Computed values

## CuOTl (space group #12)
r²SCAN+U results
volume: 20.6 Å³/atom

## Mg6NbO8 (space group #65)
DFT (r2SCAN) results
volume: 10.3 Å³/atom

## LuS (space group P-6m2)
DFT (r2SCAN) results
volume: 20.3 Å³/atom
measured: LuS (Fm-3m): volume = 19.12 Å³/atom (diffraction)

## Au2CdSe4Sn (space group #15)
DFT (r2SCAN) results
volume: 27.1 Å³/atom

## Nd3O14PbSn3Ta (space group #4)
DFT (r2SCAN) results
volume: 13.7 Å³/atom

## Ba2InO6Pb (space group #12)
r²SCAN+rVV10 results
volume: 15.2 Å³/atom

## cubic perovskite CoO3Sr (space group #221)
DFT (r2SCAN) results
volume: 11.0 Å³/atom
measured: volume = 11.23 Å³/atom (diffraction)

## Br2Ca2FH (space group #115)
r²SCAN+rVV10 results
volume: 19.6 Å³/atom

## AlCs3O3 (space group #12)
DFT (r2SCAN) results
volume: 22.8 Å³/atom

## K3OsN3 (space group P63/m)
DFT (r2SCAN) results
volume: 23.0 Å³/atom

## LiO2Pr (space group #14)
DFT (r2SCAN) results
volume: 12.7 Å³/atom

## Cu2F9Rb3Zn (space group #63)
DFT (r2SCAN) results
volume: 13.9 Å³/atom